Simulation summary

At the r2SCAN level, LiSrAuS2 in P2/c, No. 13 shows a distance between the nearest gold and sulfur atoms of 2.30 Å, a distance between the nearest lithium and sulfur atoms of 2.56 Å and a distance between the nearest strontium and sulfur atoms of 2.97 Å.
At the HSE06 level, PmCuOS in P4/nmm, No. 129 (remark: 4f levels left out) shows a calculated minimum direct energy gap of 2.85 eV.
At the r2SCAN level, Y12Ni6Ag in Im-3 shows a d ln μ/d ln V of the magnetic moment μ of 1.89 and a bulk modulus of elasticity of 55.5 GPa.
As measured, C8H8Cl2CuNO2 (P-1) has a volume of 11.24 Å³/atom (296 K, diffraction). According to r2SCAN+rVV10, C8H8Cl2CuNO2 in P-1, No. 2 has an atomic volume of 10.8 Å3/atom.
At the r2SCAN level, Hg3TeO6 in Ia-3, No. 206 shows a distance between the nearest tellurium and oxygen atoms of 1.94 Å and a distance between the nearest mercury and oxygen atoms of 2.05 Å.
According to r2SCAN, La4PdZn in F-43m, No. 216 has a real part of the relative permittivity at 633 nm of -15 and an imaginary dielectric function ε_2(633 nm) of 20.
At the r2SCAN+rVV10 level, C28H38Br2Cu2N2P2PtS2 in P-1 shows a calculated band gap of 2.53 eV.
At the r2SCAN+rVV10 level, BaYAgTe2Se in C2/m, No. 12 shows an effective hole mass parallel to b of 0.22 m0, a hole effective mass at 23° from the c axis of 0.90 m0 and an effective mass of holes at an angle of 12° to [101] of 2.2 m0.
According to r2SCAN+rVV10, C20H12CuN2O4 in C2/c, No. 15 has a C46 of -0.3 GPa.
At the HSE06 level, LiMg2TcN4 in Pmn21 shows a calculated minimum direct energy gap of 3.26 eV and a calculated SOC-corrected band gap of 3.17 eV.
According to r2SCAN+rVV10, Ba2In2As2P in C2/m, No. 12 has a L* of 64, a CIELAB a* of 0.00, a b* value of -5 and a chroma C* of 5.
According to r2SCAN, SrHf4S8 in R-3m, No. 166 has a plasma energy of 2.94 eV, an rms Fermi velocity ⟨v_F²⟩^(1/2) of 5.03 ×10⁵ m/s, a ρ_0 × λ of 29.3 ×10⁻¹⁶ Ω m², a lowest free-carrier plasma energy of 0.94 eV, a highest plasma frequency ω_p in any direction of 3.54 eV and a best-axis ρλ of 20.3 ×10⁻¹⁶ Ω m².